Simulation summary

| crystal | symmetry | theory | remark | formation energy from the elements [eV/atom] | experiment |
|---|---|---|---|---|---|
| HgSO4 | F-43m | MACE-MPA-0+D3(BJ) (machine-learned potential) | - | -1.1 | HgSO4 (orthorhombic, Pmn21): formation enthalpy -704.2 kJ/mol (298 K) |
| Ti₂PdZn | P4/mmm, No. 123 | GGA-PBEsol | - | -0.4 | - |
| AgPb₄Se₄S₄ | R3m, No. 160 | PBE+D3(BJ) | doubtful: it includes the strain energy of another functional's geometry | -0.1 | - |
| RuNb₄VN₆ | P3m1, No. 156 | GGA-PBEsol | - | -0.9 | - |
| ordered Sn₀.₁₂₅Si₀.₃₇₅Ge₀.₅ | I-42m, No. 121 | GGA-PBE | - | 0.1 | - |
| Li2MgPb | Fm-3m | SCAN | - | -0.4 | - |
| Fe₂SeO₆ | P321, No. 150 | PBE+U | - | -1.4 | - |
| NiRu₂Al₃ | P-3m1, No. 164 | r²SCAN | doubtful: it includes the strain energy of another functional's geometry | -0.8 | - |
| TmV₄Co₄Ni₄ | I4/mmm, No. 139 | GGA-PBE | - | -0.1 | - |
| CdP2 | P21/c | PBE+D3 | doubtful: it includes the strain energy of another functional's geometry | -0.1 | - |
| AsVSe2Te2 | P2/m | DFT-LDA | doubtful: it includes the strain energy of another functional's geometry | -0.2 | - |
| CuInS₂ | P6₃/mmc, No. 194 | r2SCAN+D4 | - | -0.6 | CuInS2 (I-42d): formation enthalpy -221.7 kJ/mol |